Calculations on monoclinic La$_{3}$LuO$_{6}$ (Pm, #6) with DFT-HSE06 yield a calculated band gap of 5.28 eV.

Calculations on trigonal BaCd$_{2}$Sb$_{2}$ (P$\bar{3}$m1, #164) (on the lattice of BaCd2As2) with PET-OMAD-S (machine-learned potential) yield a lowest optical phonon at the zone centre (negative if imaginary) of 50.21 cm⁻¹.

With DFT-PBE, we obtain for orthorhombic Hf$_{2}$ZrTiO$_{8}$ (Pmm2, #25) (at 15 GPa) a longest distance from Ti to its first shell of neighbours of 1.981 Å and a change in volume of -7.178 %.

Calculations on Ta2V3MoC6 (P3m1) with DFT-r2SCAN yield a calculated band gap of 0.00 eV.

Calculations on monoclinic AgCd$_{2}$FeTe$_{4}$ (Cm, #8) with DFT-PBE yield a shortest distance from Te to its first shell of neighbours of 2.570 Å and a longest distance from Te to its first shell of neighbours of 2.878 Å.

With DFT-PBEsol, we obtain for trigonal Al$_{4}$N$_{3}$P (P3m1, #156) a formation energy of -1.01 eV per atom.

Calculations on a 2D form of SnS (tin monosulfide) with DFT (LDA) yield a lowest optical phonon at the zone centre (negative if imaginary) of 50.34 cm⁻¹.

Calculations on LaBiAl2O6 (I-42m) (-1% uniaxial strain along [001]) with DFT-PBEsol (remark: doubtful) yield a hole mass (harmonic mean over directions) of 1.292 m_e.

With DFT-PBEsol, we obtain for trigonal TaMo$_{2}$N$_{3}$ (P$\bar{3}$m1, #164) a density of 11.39 g/cm³, a mean distance to the nearest neighbour of 2.174 Å, a lattice constant a of 2.857 Å and a lattice constant c of 17.11 Å.

Calculations on rhombohedral ReSTe (R3m, #160) with revPBE yield a density of states within about 0.2 eV of the Fermi level of 0.750 states/eV per atom and a mean Fermi velocity of 3.201 10⁵ m/s.

With AM05, we obtain for Ge2Si (C2/m) (remark: without LO-TO splitting) a highest zone-center phonon frequency of 460 cm⁻¹.

Experiment gives unstrained CaGa4O7 (C2/c) a volume of 13.36 Å³/atom (diffraction). Calculations on monoclinic CaGa$_{4}$O$_{7}$ (C2/c, #15) (-2% uniaxial strain along [001]) with GFN1-xTB (tight binding) yield a volume of 13.1 Å³ per atom.

Calculations on Ti5Mo2C3N4 (Imm2) (-1.5% biaxial strain in the (100) plane) with PET-OMAD-S (machine-learned potential) yield a volume of 9.5 Å³ per atom.

Calculations on hexagonal KYCr$_{2}$O$_{6}$ (P$\bar{6}$m2, #187) with DFT-PBE yield a net magnetic moment of 0.30 μB per atom.

Calculations on IrGe (Pnma) (+1% biaxial strain in the (001) plane) with optB88-vdW yield a density of states within about 0.2 eV of the Fermi level of 0.591 states/eV per atom, an energy relative to the unstrained cell of 2.775 meV/atom and a mean in-plane stress, positive in tension of 2.547 GPa.

With DFT (LDA), we obtain for monoclinic InGa$_{2}$Al$_{3}$N$_{6}$ (Pm, #6) a volume of 11.3 Å³ per atom.

With DFT-PBE, we obtain for tetragonal PdNiGeSi (P4mm, #99) a formation energy of -0.29 eV per atom.

With DFT-PBE, we obtain for CoF2 (P42/mnm) (-3% biaxial strain in the (001) plane) a calculated smallest direct gap of 0.540 eV.

Calculations on orthorhombic CdMnFeO$_{4}$ (Pnma, #62) with PBE+U yield a lattice constant a of 9.449 Å, a lattice constant b of 3.073 Å and a lattice constant c of 10.61 Å.

Calculations on rhombohedral NaLiAs$_{2}$F$_{12}$ (R$\bar{3}$m, #166) (at 6 GPa) with DFT-PBE yield a lattice constant a of 5.262 Å, a lattice constant c of 26.98 Å, a density of 3.141 g/cm³, a mean distance to the nearest neighbour of 1.786 Å, a shortest distance from F to its first shell of neighbours of 1.750 Å and a longest distance from F to its first shell of neighbours of 1.753 Å.

Calculations on YSc4N5 (Immm) with DFT-r2SCAN yield a lattice constant a of 3.241 Å, a lattice constant b of 4.607 Å, a lattice constant c of 16.25 Å, a density of 4.637 g/cm³, a mean distance to the nearest neighbour of 2.256 Å and a shortest distance from Sc to its first shell of neighbours of 2.237 Å.

Calculations on trigonal LuF$_{3}$ (lutetium fluoride) (P$\bar{3}$m1, #164) (at 12 GPa) with r2SCAN+D4 yield a volume of 12.0 Å³ per atom.

With PBE+U, we obtain for orthorhombic LiMn$_{2}$HgF$_{7}$ (Imma, #74) a net magnetic moment of 0.00 μB per atom.

Calculations on monoclinic Mg$_{3}$ZnO$_{4}$ (C2/c, #15) with rigid-ion Morse (force field) yield an energy relative to the C2/m order with 42% unlike pairs of -0.011 meV/atom.